Simulation summary

Formula	Symmetry	System	observed	Method	Remark	Result
BiNbO₄ (bismuth niobate)	Cc, #9	-	BiNbO4 (Pnna): optical gap 3.08 eV (at an unstated temperature, by diffuse reflectance, on a polycrystal)	G0W0 with spin-orbit coupling	-	calculated band gap 4.16 eV
ZnGaSnSb3	Imm2	Ge on Ga's site	-	the study of a defect (r2SCAN+rVV10, against HSE06's band edges)	-	defect's formation energy in mid-gap, under the growth that favours it 0.49 eV
Mg₆ZnAlSbTe₇	Pmn2₁, #31	-	-	a search for surface states (r2SCAN+rVV10)	-	calculated reach of empty surface states into the gap 0.13 eV; calculated reach of filled surface states into the gap 0.02 eV; calculated part of the gap that surface states fill 0.15 eV
YCu₂ScTe₂Se₂	P3m1, #156	hydrogen at an interstitial site	-	the study of a defect (r2SCAN, against HSE06's band edges)	-	defect's formation energy in mid-gap, under the growth that favours it 1.24 eV
ZnGaAlO₄	Imma, #74	(110) facet	-	r2SCAN meta-GGA	may be polar	surface energy 2.04 J/m²
Ca₃GeSe₂S₂	Cm, #8	-	-	G₀W₀@r2SCAN (with r2SCAN's spin-orbit coupling added)	-	calculated least direct gap by G0W0 with spin-orbit coupling 1.92 eV; calculated excess of the least direct gap over the band gap by G0W0 with spin-orbit coupling 0.00 eV
In₂B₃N₃Se₃	P2, #3	-	-	DD-r2SCANH with spin-orbit coupling	-	excess of the least direct gap over the band gap by DD-r2SCANH 0.00 eV
K2HgSnS4	I-42m	-	-	HSE06 hybrid DFT	-	calculated least direct gap 2.96 eV
Cs₅RbPtTe₂	Pnma, #62	(210) facet	-	r2SCAN+rVV10	-	surface energy 0.30 J/m²
Cd₃BeTe₄	P4̄3m, #215	antimony-for-tellurium substitution	-	r2SCAN+rVV10, against HSE06's band edges	-	defect's deepest level, from the nearer band edge 0.63 eV; defect's acceptor level, above the valence-band top 0.63 eV; defect's classical barrier to capture 1.81 eV; peak energy of the acceptor's emission 1.25 eV
LuNiSn	Pnma	-	-	r2SCAN meta-GGA	-	formation energy -0.66 eV per atom
Ag₄ScSn₃Te₈	R3̄m, #166	(101̄16) facet	-	the study of adsorption in BEEF-vdW (on RPBE's structures)	-	spread of the adsorption energy of H over BEEF-vdW's ensemble 0.09 eV; spread of the adsorption energy of CO over BEEF-vdW's ensemble 0.16 eV; spread of the adsorption energy of H less that of CO over BEEF-vdW's ensemble 0.10 eV
BaNb₂O₆ (barium metaniobate)	P4, #75	-	-	r2SCAN meta-GGA	-	depth of the self-trapped hole's level 2.20 eV; hole self-trapping energy 0.77 eV
MgTe₆O₁₃	R3̄, #148	-	volume 14.15 Å³/atom (295 K, diffraction)	r2SCAN meta-GGA	-	volume 14.4 Å³ per atom
Zr2W3Re	P4332	(221) surface	-	r2SCAN meta-GGA	-	surface energy 3.28 J/m²
NaCaHO	Pm, #6	-	-	r2SCAN+rVV10	-	calculated band gap 4.02 eV